Simulation summary

Formula, Symmetry, Functional, Result, experiment
LiAlH4, P-42c, r2SCAN, magnetic moment 0.00 μB per atom, -
BaCuNbSe₄, No. 82, r2SCAN+rVV10, formation energy -1.19 eV per atom, -
mohite (Cu₂SnS₃), -, HSEsol, magnetic moment 0.00 μB per atom, -
CsSb₂Se₄, No. 2, HSE06, calculated least direct gap 2.08 eV, -
TaMnBe, Amm2, r2SCAN, magnetic moment 0.00 μB per atom, -
Ni₆PdPt, No. 187, PBE, density 11.16 g/cm³; energy above competing phases 33 meV/atom; cohesive energy 4.73 eV/atom; states at Fermi level 2.17 per eV per atom, -
CaPtO₃, No. 148, r2SCAN+U, volume 12.7 Å³ per atom, CaPtO3 (Cmcm): volume = 11.40 Å³/atom (diffraction)
K2NiF4-type Cs₂CdCl₄, -, r2SCAN, density 3.63 g/cm³; energy above competing phases -11 meV/atom; cohesive energy 3.04 eV/atom, -
TiAg, No. 129, r2SCAN, magnetic moment 0.10 μB per atom, -
Cs₂RbI₃, No. 164, HSEsol, formation energy -1.67 eV per atom, -
ordered Zr₁.₅Ti₀.₅Ni, No. 42, r2SCAN, largest atomic moment 0.55 μB; magnetisation 0.08 T; size of the spin polarisation at Fermi level 13 %; lead of parallel spins over the best other order 11 meV per magnetic atom, -
TaIr, No. 221, PBE, density 18.71 g/cm³; energy above competing phases 320 meV/atom; cohesive energy 8.01 eV/atom; states at Fermi level 1.26 per eV per atom, -